Simulation summary

PBE0 predicts that the (11-20) surface of rhombohedral LaAlO3 (R-3c) (10.7 Å film) has an ionization energy of 7.62 eV.
vdW-DF-cx predicts that the (110) zinc-blende BSb surface (3.7 Å thick film) has an ionization energy of 4.96 eV.
HSE06@PBE gives the (010) surface of ZnAs (Pbca) (3.7 Å film) an ionization energy of 5.11 eV.
HSE06@PBE predicts that the (0001) trigonal CO2 surface (P3221) (6.1 Å thick film) has an ionization energy of 10.61 eV.
DFT (PBEsol) predicts that a (11-20) film of ZnSiPAs (about 8 Å thick (on the ordered crystal's own axes)) has an ionization energy of 4.95 eV.
HSE03 predicts that the (010) orthorhombic AlH3 surface (Pnnm) (11.0 Å thick film) has an ionization energy of 6.82 eV.
PBE+D3(BJ) gives the (110) zinc-blende GaP surface (F-43m) (11.7 Å thick film) an ionization energy of 5.34 eV. When it is measured, the ionisation energy is 6.01 eV ((110) face).
DFT (PBE) gives the (001) alpha-Ge surface (8.5 Å layer with hydrogen surface passivation) an ionization energy of 4.79 eV.
revTPSS predicts that the (001) surface of galena (PbS) (Fm-3m) (9.0 Å film) has an ionization energy of 4.48 eV. In the lab, PbS (Fm-3m) shows an ionisation energy of 5 eV (photoemission threshold).
WC gives the (110) cubic TiPdSi surface (F-43m) (8.2 Å thick film) an ionization energy of 3.88 eV.
LAK predicts that the (100) surface of IrSbS (Pmn21) (7.7 Å film) has an ionization energy of 4.97 eV.
r2SCAN meta-GGA predicts that the (010) monoclinic In3GaP4 surface (Cm) (10.2 Å thick film) has an ionization energy of 5.43 eV.
DFT (PBEsol) gives the (001) surface of ScNbO4 (I41/a) (8.0 Å film) an ionization energy of 7.63 eV.
SCAN predicts that a 2D sheet of orthorhombic Sn2AsBr (Pmn21) (thickness 1 layer) has an ionization energy of 5.29 eV.
DFT (PBE) gives a (001) film of CrO2 (about 7 Å thick) an ionization energy of 6.28 eV.
r2SCAN meta-GGA predicts that the (100) beta-GaAlO3 surface (6.0 Å thick film) has an ionization energy of 7.49 eV.
DFT (PBE) gives the (11-20) surface of InBPSb (P3m1) (3.9 Å film) an ionization energy of 5.13 eV.
RPBE gives the (010) monoclinic HfO2 surface (7.8 Å thick film) an ionization energy of 3.55 eV.
r2SCAN meta-GGA gives the (100) surface of HfNbNO3 (P21) (5.0 Å film) an ionization energy of 7.23 eV.
RPBE gives the (11-20) trigonal HgZnSSe surface (P3m1) (10.1 Å thick film) an ionization energy of 5.40 eV.
HSE06@PBE gives a 2D sheet of tetragonal PbSnO2 (P4mm) (thickness 1 layer) (remark: doubtful) an ionization energy of 6.35 eV.
SCAN predicts that a (001) thin film of SiO2 (~9 Å thick, outermost O replaced by Se) has an ionization energy of 6.76 eV.
DFT (PBEsol) predicts that the (001) surface of NaI (Fm-3m) (12.8 Å film) has an ionization energy of 5.98 eV. In experiments on NaI (Fm-3m), the ionisation energy is 7.26 eV (photoelectric threshold).
HSE06 hybrid DFT gives the (11-20) trigonal InGa2SbAs2 surface (P3m1) (10.7 Å thick film) an ionization energy of 5.19 eV.